Simulation summary

We ran GW (G0W0 from PBEsol) on polar orthorhombic HfO2 in Pca21 ((001)-plane biaxial strain: +3%) and found that its calculated minimum direct band gap is 6.321 eV. Experimentally, unstrained HfO2 (monoclinic, P21/c) has a smallest direct gap of 5.61 eV (powder, 300 K, diffuse reflectance).
We ran PBEsol on CsAg3O2 in P-3m1 and found that its calculated minimum direct band gap is 1.449 eV.
We ran PBEsol on Ge3SiO8 in P2 (-0.75% biaxial strain in the (100) plane) and found that its calculated minimum direct band gap is 2.756 eV.
We ran HSE06 on LuInAl2O6 in Cm and found that its calculated minimum direct band gap is 5.064 eV.
When wurtzite BeS in P63mc (under 20 GPa) is calculated with HSE06@PBE, the calculated minimum direct band gap is 6.289 eV.
When Ge3Sc2Se3Te3 in C2/m (uniaxially strained by -0.8% along [001]) is calculated with PBE, the calculated minimum direct band gap is 0.579 eV.
When Pb2HfTiO6 in Fm-3m is calculated with PBE, the calculated minimum direct band gap is 2.573 eV.
When YAlO3 in R-3c is calculated with PBE0, the calculated minimum direct band gap is 7.589 eV.
We ran mBJ on CO2 in P6222 and found that its calculated minimum direct band gap is 8.052 eV.
When Si3N4 in P63/m (at 20 GPa, starting from the P63/m structure) is calculated with HSE06, the calculated minimum direct band gap is 6.211 eV. In the lab, Si3N4 (c (cubic), Fd-3m) at ambient pressure shows a band gap of 4.8 eV.
We ran AM05 on an atomically thin sheet of ordered ScSbS1.5TeSe0.5 and found that its calculated minimum direct band gap is 1.258 eV.
When YCuSe2 in P21/c ((100)-plane biaxial strain: +1.5%) is calculated with PBEsol, the calculated minimum direct band gap is 0.721 eV.